Computed values

We ran GGA-PBE on SrCd2Sb2 in P-3m1, no. 164 and found that its mean atomic volume is 31.3 Å^3/atom. As measured, it has a volume of 30.04 Å³/atom (diffraction).
We ran PET-OMAD-S (machine-learned potential) on Al3PN2 in I-4m2, no. 119 and found that its mean atomic volume is 13.2 Å^3/atom.
When α-Mg3Sb2 (+1% axial strain in the [11-20] direction) is calculated with MACE-MPA-0 (machine-learned potential), the mean atomic volume is 27.0 Å^3/atom. In experiments on unstrained Mg3Sb2 (P-3m1), the volume is 26.18 Å³/atom (diffraction).
We ran GGA-PBEsol on rock-salt NbC in Fm-3m, no. 225 and found that its mean atomic volume is 11.0 Å^3/atom. In experiments on NbC (Fm-3m), the volume is 11.16 Å³/atom (diffraction).
We ran GGA-PBEsol on Ga2AlNAs2 in I-4m2, no. 119 and found that its mean atomic volume is 18.4 Å^3/atom.
When ZrTi2TaN4 in P4mm, no. 99 is calculated with revPBE, the mean atomic volume is 10.8 Å^3/atom.
We ran PET-OMAD-S (machine-learned potential) on MgGeN2 in P3m1, no. 156 and found that its mean atomic volume is 12.0 Å^3/atom.
When Pt2Al3 in P-3m1 (at 20 GPa) is calculated with GGA-PBEsol, the mean atomic volume is 14.4 Å^3/atom.
When MgZnSSe in P3m1 (-1.5% biaxial strain in the (0001) plane) is calculated with PET-OMat-S (machine-learned potential), the mean atomic volume is 23.0 Å^3/atom.
We ran PET-OMat-S (machine-learned potential) on rocksaline MgMoN2 (pressure: 12 GPa) and found that its mean atomic volume is 9.4 Å^3/atom. When MgMoN2 (P63/mmc) at ambient pressure is measured, the volume is 9.68 Å³/atom (298 K, diffraction).
We ran PET-OMAD-S (machine-learned potential) on Mg4Ag4BiSb3 in P-43m and found that its mean atomic volume is 23.0 Å^3/atom.
When zinc-blende SiGe is calculated with DFT-LDA, the mean atomic volume is 20.6 Å^3/atom.
We ran r²SCAN on KAuTe in P63/mmc, no. 194 and found that its mean atomic volume is 31.4 Å^3/atom. In experiments on KAuTe (P63/mmc), the volume is 30.36 Å³/atom (diffraction).
We ran PET-MAD-S 1.6 (machine-learned potential) on Sc3AgN in Pm-3m, no. 221 and found that its mean atomic volume is 16.9 Å^3/atom.
We ran PET-OMAD-S (machine-learned potential) on CrB-type CaSi in Cmcm, no. 63 (under biaxial strain of -0.8% in the (001) plane) and found that its mean atomic volume is 22.7 Å^3/atom. Measurements on unstrained CaSi (Cmcm) find a volume of 24.22 Å³/atom (diffraction).
We ran PET-OMAD-S (machine-learned potential) on Ca3Pb in Pm-3m, no. 221 and found that its mean atomic volume is 31.2 Å^3/atom.
When Ti2InC in P63/mmc, no. 194 is calculated with PW91, the mean atomic volume is 15.2 Å^3/atom.
When LaB6 in Pm-3m (-1.6% biaxial strain in the (001) plane) is calculated with GGA-PBE, the mean atomic volume is 9.9 Å^3/atom. When unstrained LaB6 (Pm-3m) is measured, the volume is 10.26 Å³/atom (diffraction).
We ran DFT-LDA on cubic BaF2 in Fm-3m (+1.5% uniaxial strain along [110]) and found that its mean atomic volume is 18.5 Å^3/atom. Experimentally, unstrained BaF2 (Fm-3m) has a volume of 19.86 Å³/atom (diffraction).
We ran GGA-PBEsol on CaLa in P4/mmm and found that its mean atomic volume is 37.1 Å^3/atom.
When K2NiF4-type Ba2SnO4 (-0.8% axial strain in the [001] direction) is calculated with PET-OMat-S (machine-learned potential), the mean atomic volume is 17.1 Å^3/atom. Measurements on unstrained Ba2SnO4 (I4/mmm) find a volume of 16.17 Å³/atom (diffraction).
When γ′-TaCo3 is calculated with GGA-PBEsol, the mean atomic volume is 11.6 Å^3/atom. As measured, TaCo3 (Pm-3m) has a volume of 12.36 Å³/atom (diffraction).
When wurtzite InN in P63mc (+2.4% uniaxial strain along [11-20]) is calculated with GFN1-xTB (tight binding), the mean atomic volume is 17.6 Å^3/atom. In the lab, unstrained InN (P63mc) shows a volume of 15.39 Å³/atom (diffraction).
We ran r²SCAN on AlB2-type YB2 in P6/mmm and found that its mean atomic volume is 12.1 Å^3/atom. When it is measured, the volume is 11.98 Å³/atom (diffraction).
We ran MACE-MPA-0 (machine-learned potential) on TaW2N3 in P-62m, no. 189 and found that its mean atomic volume is 10.1 Å^3/atom.
When InAlPAs in Pmm2, no. 25 (under biaxial strain of -1% in the (001) plane) is calculated with GGA-PBEsol, the mean atomic volume is 23.8 Å^3/atom.
When wurtzite ZnS in P63mc (+1.6% biaxial strain in the (0001) plane) is calculated with GGA-PBE, the mean atomic volume is 20.7 Å^3/atom. Experiment gives unstrained ZnS (P63mc) a volume of 19.81 Å³/atom (diffraction).
When AlB2-type NbB2 (-2% axial strain in the [11-20] direction) is calculated with GGA-PBEsol, the mean atomic volume is 9.0 Å^3/atom.
When MgAl2O4 spinel in Fd-3m, no. 227 is calculated with rigid-ion Morse (force field), the mean atomic volume is 9.4 Å^3/atom. In experiments on it, the volume is 9.45 Å³/atom (diffraction).
When B6O in R-3m, no. 166 is calculated with GGA-PBEsol, the mean atomic volume is 7.3 Å^3/atom. As measured, B6O (R-3m) has a volume of 7.37 Å³/atom (diffraction).
When L12 Pd3Sn in Pm-3m is calculated with DFT-LDA, the mean atomic volume is 15.3 Å^3/atom. Measurements on it find a volume of 15.71 Å³/atom (diffraction).
When GaAlSb2 in P3m1 is calculated with GGA-PBEsol, the mean atomic volume is 29.0 Å^3/atom.